{"formula": "C", "sg": "Fd-3m", "case": "at 2 GPa", "xc": "DFT (r2SCAN)", "hole mass (harmonic mean over directions) [m_e]": 0.320, "measured": "C (diamond, Fd-3m): hole mass 1.1 m_e (single crystal, 1e+16 carriers per cm³, 300 K, type IIb, p-type, optical)"}
{"formula": "rock-salt InN", "xc": "DFT (r2SCAN)", "volume [Å³ per atom]": 13, "measured": "InN (P63mc): volume 15.39 Å³/atom (diffraction)"}
{"formula": "MgCd3S3Se", "sg": "R3m", "case": "on the lattice of MgZn3S3Se", "xc": "DFT-PBE", "mean distance to the nearest neighbour [Å]": 2.396, "mean distance from the Cd site to its 4 nearest neighbours [Å]": 2.451}
{"formula": "MgO", "case": "sheet", "xc": "DFT (LDA)", "ionization energy [eV]": 5.4}
{"formula": "trigonal HgZn2S3", "sg": "No. 156", "case": "+1% biaxial strain in the (0001) plane, other dimensions held", "xc": "Stillinger-Weber (force field)", "energy relative to the unstrained cell [meV/atom]": 2.662, "mean in-plane stress, positive in tension [GPa]": 1.954}
{"formula": "trigonal Ti2HfCN2", "sg": "No. 156", "xc": "DFT-PBE", "lattice constant a [Å]": 3.109, "lattice constant c [Å]": 15.13, "density [g/cm³]": 8.238, "mean distance to the nearest neighbour [Å]": 2.175}
{"formula": "orthorhombic Ni5AuZn6", "sg": "No. 47", "case": "-1% uniaxial strain along [100]", "xc": "DFT-PBEsol", "lattice constant a [Å]": 3.349, "lattice constant b [Å]": 5.374, "lattice constant c [Å]": 8.065, "density [g/cm³]": 10.10, "mean distance to the nearest neighbour [Å]": 2.503, "shortest distance from Zn to its first shell of neighbours [Å]": 2.472}
{"formula": "CoPd5Br2", "case": "2D sheet", "xc": "DFT-PBE", "density of states within about 0.2 eV of the Fermi level [states/eV per atom]": 1.135, "spin polarisation near the Fermi level [%]": -48.32, "largest spin moment on one atom [μB]": 2.293}
{"formula": "orthorhombic Pb2FeNbO6", "sg": "No. 25", "case": "spins alternating (001) planes", "xc": "DFT-PBEsol", "magnetic moment [μB per atom]": 0.0}
{"formula": "NaIn2", "sg": "I4/mmm", "xc": "DFT-PBEsol", "lattice constant a [Å]": 3.282, "lattice constant c [Å]": 14.22, "density [g/cm³]": 5.476, "mean distance to the nearest neighbour [Å]": 3.239}
{"formula": "trigonal PdCo2Si6", "sg": "No. 164", "case": "-4.5% biaxial strain in the (10-10) plane, other dimensions held", "xc": "DFT (LDA)", "density of states within about 0.2 eV of the Fermi level [states/eV per atom]": 0.243, "energy relative to the unstrained cell [meV/atom]": 72.74, "mean in-plane stress, positive in tension [GPa]": -21.58}
{"formula": "SiSn", "sg": "Cm", "case": "-1% biaxial strain in the (010) plane", "xc": "DFT-PBE", "volume [Å³ per atom]": 28}
{"formula": "trigonal Sn2GeSeTe2", "sg": "No. 156", "xc": "DFT-PBEsol", "volume [Å³ per atom]": 28}
{"formula": "trigonal ordered Cd0.5Hg0.5S", "sg": "No. 156", "xc": "PBE+D3(BJ)", "volume [Å³ per atom]": 26}
{"formula": "tetragonal BaLuMn2O5", "sg": "No. 129", "xc": "DFT (r2SCAN)", "largest spin moment on one atom [μB]": 4.210}
{"formula": "tetragonal ordered Hf0.5Zr0.5S2", "sg": "No. 115", "xc": "HSE06@PBE", "calculated band gap [eV]": 1.7}